DFT results

Calculations on Li4NbZn3O8 (R-3m) with revPBE yield a volume of 10.1 Å³/atom.
With PBEsol, we obtain for Ba3GeSe4 (P4/mmm) a mean electron mass of 0.22 m_e.
With HSE06, we obtain for a sheet of WS2 (-0.75% biaxial strain in its plane) an ionization energy of 6.06 eV.
Calculations on Pt₂Ni₂GeSi₃ (No. 6) (+1.5% strain along [100], no Poisson relaxation) with PBE yield a mean distance to the nearest neighbour of 2.357 Å, a shortest distance from Ni to its first shell of neighbours of 2.330 Å and a longest distance from Ni to its first shell of neighbours of 2.923 Å.
Calculations on AgFeOTe (No. 160) with PBE (remark: not the ground state) yield a net moment of 0.95 μB/atom.
With PBEsol, we obtain for InScN₂ (No. 33) (-2.4% [100] uniaxial strain) a volume of 14.7 Å³/atom.
With PET-OMat-S (machine-learned potential), we obtain for Sn₂CSi₅ (No. 35) (remark: without LO-TO splitting) a top optical phonon of 565 cm-1.
With PBEsol, we obtain for KLaO₂ (No. 166) a lowest optical phonon at the zone centre (negative if imaginary) of 88.73 cm⁻¹.
With HSE06, we obtain for a sheet of WMoS4 (remark: doubtful: the k-points may have missed a band edge, or a crossing of bands) a calculated smallest direct gap of 0.349 eV.
Calculations on InB₂N₃ (No. 42) with rev-vdW-DF2 yield a volume of 12.3 Å³/atom.
Calculations on KNdTe₂ (No. 166) with PBEsol yield an energy of formation of -1.33 eV/atom.
Calculations on RbNaLi₂O₂ (No. 31) (+2.4% [001] uniaxial strain) with PBEsol yield a longest distance from Na to its first shell of neighbours of 2.494 Å and a mean transverse strain of -0.158 %.
Calculations on HfZrO₄ (hafnium zirconate) (No. 115) with PBE yield a density of 8.113 g/cm³, a mean distance to the nearest neighbour of 2.077 Å, a lattice constant a of 3.608 Å, a lattice constant c of 5.247 Å and a mean distance from the Zr site to its 4 nearest neighbours of 2.077 Å.
As measured, TiN (Fm-3m) has a C44 of 170 GPa (cubic), a Poisson's ratio of 0.25, a longitudinal speed of sound of 9.4 km/s (Brillouin scattering), a transverse speed of sound of 5.72 km/s (Brillouin scattering) and a Debye temperature of 636 K (rock-salt (B1)). Calculations on rock salt titanium(III) nitride with optB88-vdW yield an elastic constant C44 of 165.0 GPa, a Poisson's ratio (Hill average) of 0.226, a longitudinal speed of sound in a polycrystal of 9.998 km/s, a transverse speed of sound in a polycrystal of 5.952 km/s and an elastic Debye temperature of 924.3 K.
With LDA, we obtain for CdMn₃S₄ (No. 164) (at a pressure of 1.5 GPa) a calculated band gap of 0.00 eV.
Calculations on MnRhAuSn (F-43m) (at 15 GPa) with PBEsol yield a density of states within about 0.2 eV of the Fermi level of 0.569 states/eV per atom, a mean Fermi velocity of 5.295 10⁵ m/s, a spin polarisation near the Fermi level of -25.19 % and a largest spin moment on one atom of 3.587 μB.
With rev-vdW-DF2, we obtain for 3R-MoSe2 (R3m) (-0.5% biaxial strain in the (0001) plane) an energy relative to the unstrained cell of 0.746 meV/atom and a mean in-plane stress, positive in tension of -1.066 GPa.
With SevenNet-l3i5+D3(BJ) (machine-learned potential), we obtain for LiNbO3-type lithium metatantalate (+2.4% (0001) biaxial strain) a lowest optical phonon at the zone centre (negative if imaginary) of 125.3 cm⁻¹.
In the lab, unstrained BaO2 (I4/mmm) shows a volume of 16.33 Å³/atom (diffraction). Calculations on CaC2-type barium dioxide (+1% (110) biaxial strain) with MACE-MPA-0 (machine-learned potential) yield a volume of 17.6 Å³/atom.
With SevenNet-0 (machine-learned potential), we obtain for CrNi₃Tl₂Se₄ (No. 115) (-1% [001] uniaxial strain) (remark: doubtful: it relaxed to a cell whose proportions differ from the given one's by over 8%) a volume of 20.5 Å³/atom.
With HSE06@PBE, we obtain for Pb3SnO4 (Pm) (-2% biaxial strain in the (001) plane) a calculated band gap of 2.46 eV.
Calculations on InGaAl₂Sb₄ (No. 25) (at a pressure of 4 GPa) with HSE06@PBE yield a calculated band gap of 1.23 eV.
With PBEsol, we obtain for MgZnAs₂O₇ (No. 12) (C2-ordered, unlike-pair fraction 67%) a mean electron mass of 0.34 m_e.
With PBEsol, we obtain for Li₆ZnS₄ (No. 186) a hole mass (harmonic mean over directions) of 0.688 m_e, a shear modulus (Hill average) of 13.56 GPa, a Young's modulus (Hill average) of 36.65 GPa, an elastic constant C11 of 60.42 GPa and an elastic constant C12 of 44.41 GPa.
With PBE, we obtain for FeCoB2 (P21/m) (+4.5% uniaxial strain along [001]) a density of states within about 0.2 eV of the Fermi level of 0.644 states/eV per atom, a spin polarisation near the Fermi level of -65.04 % and a largest spin moment on one atom of 1.145 μB.
Calculations on Ba2Si3Ge (Imm2) (+3% uniaxial strain along [010]) with r2SCAN yield a calculated band gap of 0.00 eV.
With MACE-MPA-0 (machine-learned potential), we obtain for LiGaAsCl (No. 24) a volume of 23.3 Å³/atom.
Calculations on PtPd₂Ni₃Si₃ (No. 6) (+2% (001) biaxial strain) with PBEsol yield a density of states within about 0.2 eV of the Fermi level of 0.254 states/eV per atom.
With PET-MAD-S 1.6 (machine-learned potential), we obtain for NbMo (No. 221) a shear modulus (Hill average) of 60.88 GPa, a Young's modulus (Hill average) of 161.0 GPa, an elastic constant C11 of 269.9 GPa, an elastic constant C12 of 91.36 GPa, an elastic constant C44 of 46.91 GPa and a Poisson's ratio (Hill average) of 0.322.
Calculations on La₂BiAlO₆ (No. 123) with LAK (remark: doubtful) yield a density of states within about 0.2 eV of the Fermi level of 0.254 states/eV per atom.
With SCAN, we obtain for CaFe₂OS₂ (No. 59) (remark: doubtful: it includes the strain energy of another functional's geometry) an energy of formation of -1.44 eV/atom.
With PBEsol, we obtain for Ge₂STe (No. 8) (-1.5% [010] uniaxial strain) a lattice constant a of 7.153 Å, a lattice constant b of 3.922 Å, a lattice constant c of 6.825 Å, a density of 5.587 g/cm³, a mean distance to the nearest neighbour of 2.595 Å and a shortest distance from Ge to its first shell of neighbours of 2.513 Å.